hexagonal Zr5CuSi3 in P6_3/mcm, No. 193 / DFT (r2SCAN) / V/N: 18.2 Å³ per atom
tetragonal LaRhPtGeSi in P4/nmm, No. 129 / DFT (r2SCAN) / D_calc: 9.66 g/cm^3 / atomization energy per atom: 5.73 eV/atom / Fermi-level density of states: 0.578 per eV per atom
Li4NiFe3O8 in C2/m / r2SCAN+U / magnetic moment per atom: 0.00 Bohr magnetons per atom
orthorhombic ThSeS in Pnma, No. 62 / r2SCAN+rVV10 / lowest zone-centre optical mode frequency: 59 cm-1 / wavenumber of the highest vibrational mode at the Brillouin zone center with TO–LO splitting: 332 cm-1
tetragonal RbCrF3 perovskite in I4/mcm, No. 140 / r2SCAN+rVV10 / V/N: 14.9 Å³ per atom
orthorhombic Cs2BeTeS in Ima2, No. 46 / HSEsol / calculated bandgap energy: 3.23 eV
hexagonal WRe2OsN in P6_3mc, No. 186 / DFT (r2SCAN) / magnetic moment per atom: 0.00 Bohr magnetons per atom
rhombohedral SrHfO3 in R-3c, No. 167 / hybrid DFT (HSE06) / calculated min. direct gap: 5.80 eV / D_calc: 7.61 g/cm^3 / decomposition energy (negative if stable): 5 meV atom⁻¹ [experiment: SrHfO3 (Pnma): band gap 6.1 eV (film, spectroscopic ellipsometry); SrHfO3 (orthorhombic perovskite, Pnma): density 7.6 g/cm³]
MgGaBO4 in I-4 / DFT (r2SCAN) / formation energy from the elements: -2.52 eV/atom
In3AlH2Te4 in P2/m / hybrid DFT (HSE06) / calculated min. direct gap: 2.31 eV
orthorhombic NaAl2F7 in Imma, No. 74 / DFT (r2SCAN) / formation energy from the elements: -3.70 eV/atom
Al2VO4 in P4122 / DFT (r2SCAN) / D_calc: 4.22 g/cm^3 / decomposition energy (negative if stable): 35 meV atom⁻¹ / atomization energy per atom: 6.31 eV/atom
La3U2Pt2In4 in Pbam / DFT (r2SCAN) / formation energy from the elements: -0.72 eV/atom
cubic RbHg2 in Fd-3m, No. 227 / DFT (r2SCAN) / magnetic moment per atom: 0.00 Bohr magnetons per atom
tetragonal Sr2MnO3F in P4/nmm, No. 129 / hybrid DFT (HSE06) / formation energy from the elements: -2.81 eV/atom
cubic Cs2PtI6 in Fm-3m, No. 225 / r2SCAN+rVV10 / K_0: 15 GPa / modulus of elasticity in shear: 8 GPa / elastic modulus: 20 GPa
orthorhombic Li3SbO4 in Cmmm, No. 65 / DFT (r2SCAN) / bulk modulus B_0: 98 GPa
hexagonal RbScI3 in P6_3/mmc, No. 194 / r2SCAN+rVV10 / largest atomic magnetic moment: 0.41 Bohr magnetons / volume magnetization μ_0M: 0.00 T / energy of the lowest non-ferromagnetic order relative to the ferromagnetic state: -17 meV per magnetic atom
tetragonal MnCoRuAs in P4/nmm, No. 129 / DFT (r2SCAN) / magnetic moment per atom: 1.25 Bohr magnetons per atom
MgAlBO4 in Pnma / hybrid DFT (HSE06) / calculated min. direct gap: 8.41 eV / D_calc: 3.46 g/cm^3 [experiment: density 3.48 g/cm³ (sinhalite, specific gravity)]
WSBr in F-43m / r2SCAN+D4 / magnetic moment per atom: 0.00 Bohr magnetons per atom
tetragonal RbAlGe3O8 in P4_2/m, No. 84 / r2SCAN+rVV10 / modulus of elasticity in shear: 85 GPa / elastic modulus: 220 GPa
triclinic Se4SCl2 in P1, No. 1 / r2SCAN+rVV10 / D_calc: 3.66 g/cm^3 / decomposition energy (negative if stable): 53 meV atom⁻¹ / atomization energy per atom: 2.50 eV/atom
Na4La2(CO3)5 in Cmc21 / hybrid DFT (HSE06) / V/N: 11.9 Å³ per atom